Computed values

| Formula | Symmetry | System | Method | Calculated band-gap energy [eV] | experimental value |
|---|---|---|---|---|---|
| alpha-quartz silicon dioxide(0001) | P3_221 | 5.4 Å film | r2SCAN0+D4 | 6.4 | bulk SiO2 (quartz, P3121): band gap = 9.0 eV (approximate) |
| MoO3-II | P21/m | sheet, 2 layers | HSEsol | 2.9 | bulk MoO3 (orthorhombic alpha-MoO3, Pnma): band gap = 3.2 eV |
| Mg2AsI(11-20) | R3m | 6.7 Å film | DFT-PBE | 1.4 | - |
| InAlS3(10-10) | R-3 | 7.3 Å film | PBE+D3 | 1.5 | - |
| ilmenite NaSbO3 | R-3 | (11-20) surface, 10.7 Å film | DFT-PBEsol | 2.1 | bulk NaSbO3 (ilmenite, R-3): band gap = 3.6 eV |
| Ga2AsSb | P3m1 | (11-20) surface, 10.6 Å film | HSE06+D4 | 1.4 | bulk GaAs0.5Sb0.5 (alloy, F-43m): band gap = 0.81 eV |
| niobium mononitride (NbN) | I4_1md | - | HSE06@PBE | 0.9 | NbN (δ, cubic, Fm-3m): band gap = 0 eV (a metal, no gap) |
| CsAgF3(100) | I4/mcm | 9.5 Å film | DFT (r2SCAN) | 0.0 | - |
| In3GaN4 | R3m | - | PBEsol+D3 | 0.0 | - |
| L12 Pd3Fe(111) | - | 4.4 Å film | DFT-PBEsol | 0.0 | bulk Pd3Fe (Pm-3m): band gap = 0 eV (a metal, no gap) |
| CsTlBr3 | Pm-3m | - | DFT (LDA) | 0.0 | - |
| ZrGeTe4(110) | Cmc2_1 | 3.8 Å film | HSE06@PBE | 2.0 | bulk ZrGeTe4 (Cmc21): band gap = 0.5 eV (photoresponse onset) |